Computed values

Calculations on norbergite-type Fe₃BO₆ with r2SCAN+U yield an energy of formation of -1.95 eV per atom.
With PBE, we obtain for sulvanite Cu₃NbSe₄ (P-43m, #215) a net moment of 0.00 μB per atom.
Calculations on Th₃NbInSn₄ (Cmcm, #63) with PBEsol yield a net moment of 0.00 μB per atom.
Calculations on Na₂Pd₄GeSb (Pmn2₁, #31) with r²SCAN yield an energy of formation of -0.43 eV per atom.
With r²SCAN, we obtain for hcp Co (P6₃/mmc, #194) a volume of 10.6 Å³ per atom. In experiments on it, the volume is 11.08 Å³/atom (diffraction).
Calculations on PbF₄ (R-3, #148) with r²SCAN yield a net moment of 0.00 μB per atom.
Calculations on CdFeS2 (I-42d) with HSE06 yield a computed least direct gap of 2.65 eV.
With r²SCAN, we obtain for YCuMgTe₃ (R3m, #160) a computed least direct gap of 1.66 eV.
With r²SCAN, we obtain for K3CuTe2O9 (Cmcm) an energy of formation of -1.24 eV per atom.
Calculations on Fe₂O₃ (P-1, #2) with r2SCAN+U yield a magnetisation of 0.53 T. Measurements on Fe2O3 (spinel, Fd-3m) find a saturation magnetisation of 0.524 T (cation-deficient spinel, varies with heat treatment and atmosphere).
With r²SCAN, we obtain for SrCaCdPb (F-43m, #216) an energy of formation of -0.58 eV per atom.
Calculations on Al7CrO10(OH)4 (P1) with r2SCAN+U yield a net moment of 0.00 μB per atom.
Calculations on Ba₂ZnO₃ (Cmcm, #63) with r²SCAN yield a computed band gap of 2.28 eV.
Calculations on PbSnS₂ (Pmc2₁, #26) with HSEsol yield a computed least direct gap of 1.38 eV, a density of 6.60 g/cm³ and an energy above competing phases of 1 meV/atom. In the lab, PbSnS2 (teallite, Pnma) shows a density of 6.36 g/cm³ (measured on mineral).
With HSE06+D3, we obtain for As₂Se₂S (Cc, #9) a net moment of 0.00 μB per atom.
With HSE06, we obtain for NaTcO(PO₄) (C2/c, #15) a volume of 11.6 Å³ per atom.
Calculations on FeCoPt (Imm2) with PBE yield a largest atomic moment of 2.87 μB, a magnetisation of 1.47 T, a size of the spin polarisation at Fermi level of 64 % and a lead of parallel spins over the best other order of 118 meV per magnetic atom.
With r²SCAN, we obtain for YBeB4 (Cmmm) an energy of formation of -0.47 eV per atom.
Calculations on K₄Ti₃O₈ (R-3m, #166) with r²SCAN yield an energy of formation of -2.76 eV per atom.
With r2SCAN+D4, we obtain for RhSCl (P6₃mc, #186) a computed least direct gap of 1.83 eV.
Calculations on Ni₂B₆O₁₁ (P3₁21, #152) (substrate: Ni(111)) with r2SCAN+U yield a strain at the best simple match to Ni(111) of 0.0 %, a strain at the best match to Ni(111) that keeps its symmetry of 0.0 %, a strain at the best simple match to Ni(111) that keeps its symmetry of 0.0 % and a smallest cell that fits Ni(111) within 2% of 16 Å².
With r²SCAN, we obtain for LiCu2O2 (Cmcm) a density of 5.70 g/cm³, an energy above competing phases of 8 meV/atom, a cohesive energy of 4.11 eV/atom and a states at Fermi level of 0.11 per eV per atom.
Calculations on Cs2RhAsH6 (P-3m1) with r²SCAN yield a volume of 19.1 Å³ per atom.
With PBE, we obtain for La2HfO5 (C2/c) an energy of formation of -3.44 eV per atom.